Simulation summary

Experimentally, BaS3 (P21212) has a = 8.32, b = 9.64, c = 4.82 Å (diffraction, on the paper's own axes). According to r²SCAN, barium trisulfide (P21212) has a lattice constant a of 8.498 Å, a lattice constant b of 10.05 Å and a lattice constant c of 5.083 Å.
According to r²SCAN, Au incorporated on the Rh sublattice in Nb3Rh (Pm-3n) (6.25% Au-doped) has a lattice constant a of 5.152 Å, a mean distance from the doped site to its 12 nearest neighbours of 2.916 Å and a change in volume per atom of 0.240 %.
At the r2SCAN+D3(BJ) level, O1-NiO2 (P-3m1) shows a lattice constant a of 2.773 Å and a lattice constant c of 4.394 Å.
According to r²SCAN, Ta2AgAl3 (P63/mmc) has a lattice constant a of 5.193 Å and a lattice constant c of 8.111 Å.
In experiments on NaUO3 (Pnma), a = 5.907, b = 8.283, c = 5.779 Å (diffraction, on the paper's own axes). According to PBEsol, NaUO3 (Pnma) has a lattice constant a of 5.892 Å, a lattice constant b of 8.257 Å and a lattice constant c of 5.755 Å.
According to r²SCAN, Ru incorporated on the Pb sublattice in lead dioxide (Pnma) (1 of 8 replaced) has a lattice constant a of 8.086 Å, a lattice constant b of 3.477 Å, a lattice constant c of 5.554 Å, a mean distance from the doped site to its 7 nearest neighbours of 2.039 Å and a change in volume per atom of -2.480 %.
According to r²SCAN, Pt incorporated on the Ni sublattice in MgNi2P2 (I4/mmm) (1 of 10 replaced) has a lattice constant a of 3.860 Å, a lattice constant c of 8.998 Å, a mean distance from the doped site to its 4 nearest neighbours of 2.400 Å and a change in volume per atom of 2.316 %.
At the HSE06 level, Ag incorporated on the Cu sublattice in AlCu2InTe4 (I-42m) (25% Ag-doped) shows a lattice constant a of 6.188 Å, a lattice constant c of 12.47 Å, a mean distance from the doped site to its 4 nearest neighbours of 2.760 Å and a change in volume per atom of 2.752 %.
According to r²SCAN, Hg substituting for Mg in MgRh2Si (P4/mmm) (1 in 8) (remark: doubtful) has a lattice constant a of 2.902 Å, a lattice constant c of 6.584 Å, a mean distance from the doped site to its 14 nearest neighbours of 2.931 Å and a change in volume per atom of 1.701 %.
At the r²SCAN level, In incorporated on the Pd sublattice in Hf3Pd3Zn2 (P63/mcm) (1 of 12 replaced) shows a lattice constant a of 7.901 Å, a lattice constant c of 5.186 Å, a mean distance from the doped site to its 11 nearest neighbours of 2.888 Å and a change in volume per atom of 1.218 %.
When Ga2S3 (Cc) is measured, a = 11.117, b = 6.404, c = 7.03 Å (powder, X-ray diffraction, on the paper's own axes). According to r²SCAN, monoclinic gallium(III) sulfide has a lattice constant a of 11.26 Å, a lattice constant b of 6.456 Å and a lattice constant c of 7.060 Å.
According to r²SCAN, Sc incorporated on the Lu sublattice in zircon-type lutetium orthovanadate (1 of 8 replaced) has a lattice constant a of 6.988 Å, a lattice constant c of 6.203 Å, a mean distance from the doped site to its 8 nearest neighbours of 2.270 Å and a change in volume per atom of -1.007 %.